{"formula": "C10H4N2S2", "sg": "#2", "xc": "DD-r2SCANH", "calculated E_gap [eV]": 3.34}
{"formula": "Ti3MoC4", "sg": "#166", "xc": "BEEF-vdW", "mean density of states in a window of roughly ±0.2 eV centred on E_F [states/eV per atom]": 0.300}
{"formula": "VTaMnGe", "sg": "#216", "xc": "DFT (LDA)", "formation energy [eV/atom]": 0.05}
{"formula": "Ti4CdAu", "sg": "#59", "xc": "GAM", "formation energy [eV/atom]": -0.07}
{"formula": "YBa2Ag3O6", "sg": "#123", "case": "pressurized to 12 GPa", "xc": "DFT-r2SCAN", "calculated E_gap [eV]": 0.00}
{"formula": "PdCo2Sn2", "sg": "Pmma", "xc": "DFT-r2SCAN", "remark": "doubtful: it includes the strain energy of another functional's geometry", "formation energy [eV/atom]": -0.10}
{"formula": "V7Cu", "sg": "#139", "xc": "DFT-r2SCAN", "unit-cell edge length a [angstrom]": 4.174, "lattice constant c [angstrom]": 11.98, "ρ [g/cm3]": 6.686, "average nearest-neighbor distance [angstrom]": 2.533}
{"formula": "Nb2Ir3Zn", "sg": "#123", "xc": "MACE-MPA-0 (machine-learned potential)", "G_H [GPa]": 86.60, "polycrystalline Young's modulus (Hill) [GPa]": 230.9, "c11 [GPa]": 367.8, "c12 [GPa]": 138.1, "c13 [GPa]": 195.6, "c33 [GPa]": 285.7}
{"formula": "C28H15N5", "sg": "P-1", "case": "at 1 GPa", "xc": "rVV10", "unit-cell edge length a [angstrom]": 6.497, "b-axis length [angstrom]": 8.098, "lattice constant c [angstrom]": 17.87, "ρ [g/cm3]": 1.522, "average nearest-neighbor distance [angstrom]": 1.171, "shortest N–neighbor distance in the first coordination shell [angstrom]": 1.019}
{"formula": "Ti3Co3NiPtAl2", "sg": "#8", "xc": "DFT-r2SCAN", "magnetic moment per atom [Bohr magnetons per atom]": 0.47}
{"formula": "Tl6WO12", "sg": "#148", "xc": "DFT-r2SCAN", "median optical transition energy [eV]": 4.625}
{"formula": "BaMgPb", "sg": "#129", "xc": "DFT-HSE06", "calculated E_gap [eV]": 0.00}
{"formula": "tribromofluoromethane", "sg": "#62", "case": "pressurized to 3 GPa", "xc": "rVV10", "remark": "doubtful", "m_e* [m_0]": 1.02}
{"formula": "Al3GaBP5", "sg": "#8", "case": "+2% axial strain along [001] at fixed cross-section", "xc": "DFT-r2SCAN", "reciprocal of the direction-averaged inverse hole effective mass [m_0]": 0.300, "ΔE vs. the undeformed cell [meV/atom]": 3.685, "stress along the uniaxial loading direction (positive for tension) [GPa]": 3.203}
{"formula": "C11H15CuCl2N2O2", "sg": "#1", "case": "pressurized to 2 GPa", "xc": "DFT (LDA)", "remark": "doubtful", "m_e* [m_0]": 3.73}
{"formula": "Fe2Pt3Ni3", "sg": "#8", "xc": "PET-OMat-S (machine-learned potential)", "lowest q = 0 optical phonon frequency ν_opt (minus sign if imaginary) [cm-1]": 56.62}
{"formula": "LuNb2Al4", "sg": "#139", "xc": "r2SCAN+SOC", "calculated E_gap [eV]": 0.00}
{"formula": "IrCo2", "sg": "#164", "case": "(0001)-plane biaxial strain: +1.6%", "xc": "DFT (LDA)", "magnetic moment per atom [Bohr magnetons per atom]": 0.00}
{"formula": "GdLiS2", "sg": "R-3m", "xc": "DFT (LDA)", "highest spin magnetic moment among all atomic sites [Bohr magnetons]": 6.907}
{"formula": "YAuPd4", "sg": "F-43m", "xc": "DFT-r2SCAN", "bulk modulus [GPa]": 148}
{"formula": "LaNa3S3", "sg": "#148", "xc": "DFT-PBEsol", "calculated minimum direct band gap [eV]": 3.023}
{"formula": "germania", "sg": "#14", "case": "cell parameters taken from TiO2", "xc": "DD-RSH-CAM", "calculated E_gap [eV]": 4.48, "expt.": "unstrained GeO2 (rutile, P42/mnm): band gap = 4.68 eV"}
{"formula": "HgCu8", "sg": "#139", "xc": "DFT (LDA)", "remark": "doubtful: it includes the strain energy of another functional's geometry", "formation energy [eV/atom]": 0.05}
{"formula": "Li2AgSb", "sg": "#38", "xc": "DFT-r2SCAN", "atomic volume [Å³/atom]": 24.8, "expt.": "Li2AgSb (F-43m): volume = 17.83 Å³/atom (diffraction)"}
{"formula": "MoCd6", "sg": "#225", "xc": "DFT-r2SCAN", "bulk modulus [GPa]": 82}
{"formula": "HfTa2Pt2S10", "sg": "C2/m", "xc": "r2SCAN+D3(BJ)", "optical reflectivity at a wavelength of 589 nm [%]": 36.09, "index of refraction at 589 nm": 3.105, "Im(ñ) at 589 nm": 1.607, "index of refraction at 193 nm": 2.072, "Im(ñ) at 193 nm": 1.519}
{"formula": "SbSO", "sg": "#139", "case": "cell parameters taken from BiSO", "xc": "DFT-r2SCAN", "remark": "doubtful: the gap is so narrow that the bands may be crossed or inverted", "calculated E_gap [eV]": 0.02}
{"formula": "3R-tantalum(IV) sulfide", "sg": "#160", "case": "(0001)-plane biaxial strain: +1%", "xc": "rev-vdW-DF2", "atomic volume [Å³/atom]": 19.6, "expt.": "unstrained TaS2 (Fmm2): volume = 35.06 Å³/atom (diffraction)"}
{"formula": "SrWO4", "sg": "P2/c", "xc": "M05", "calculated E_gap [eV]": 5.84}
{"formula": "K3Ag3SbAs", "sg": "#160", "case": "pressurized to 6 GPa", "xc": "DFT-r2SCAN", "median optical transition energy [eV]": 2.974}
{"formula": "C12H8AgN5O3", "sg": "C2", "xc": "MGGAC", "calculated E_gap [eV]": 2.06}
{"formula": "Fe6PtPdMn2", "sg": "#99", "xc": "DFT-HSE06", "magnetic moment per atom [Bohr magnetons per atom]": 2.75}